DFT results

C4Cl6 in #12 (at 1.5 GPa) was studied in DFT-LDA, where its hole mass (harmonic mean over directions) equals 1.901 m_e. Within r2SCAN meta-GGA, LiCuSe in #194 is found to have an elastic Debye temperature of 232.0 K. Within vdW-DF3-opt2, BaCa3O12 in #5 is found to have a mean electron mass of 2.63 electron masses. NiCu6Al7 in #10 was studied in HSE06 hybrid DFT, where its calculated band gap equals 0.00 eV. Within DFT (PBEsol), Cs2MnF5 in P4/mmm (+0.5% biaxial strain in the (001) plane) (remark: not the ground state) is found to have a net moment of 0.50 μB per atom. TiAl2 in #141 (+3% biaxial strain in the (001) plane) was studied in PET-OMAD-S (machine-learned potential), where its volume equals 16.2 Å³ per atom. Measurements on unstrained TiAl2 (Cmmm) find a volume of 16.09 Å³/atom (diffraction). Within PET-MAD-S 1.6 (machine-learned potential), Sr4GaSi3 in Pmm2 (-1% uniaxial strain along [001]) is found to have a volume of 28.4 Å³ per atom. In3Ga4P4As3 in #160 was studied in HSE06 hybrid DFT, where its lattice constant a equals 4.058 Å, its density equals 4.859 g/cm³ and its mean distance to the nearest neighbour equals 2.449 Å. Within r2SCAN meta-GGA, ZrCoNi2Al4 in #123 (on the lattice of TiCoNi2Al4) is found to have a mean distance to the nearest neighbour of 2.495 Å and a mean distance from the Zr site to its 12 nearest neighbours of 2.738 Å. HoSe in I4/mmm was studied in DFT (PBEsol), where its net moment equals 0.00 μB per atom. Within PET-OMat-S (machine-learned potential), W5Mo7 in #10 (+1% biaxial strain in the (001) plane) is found to have a volume of 16.1 Å³ per atom. LaPb in Pm-3m was studied in HSEsol+SOC, where its volume equals 31.0 Å³ per atom.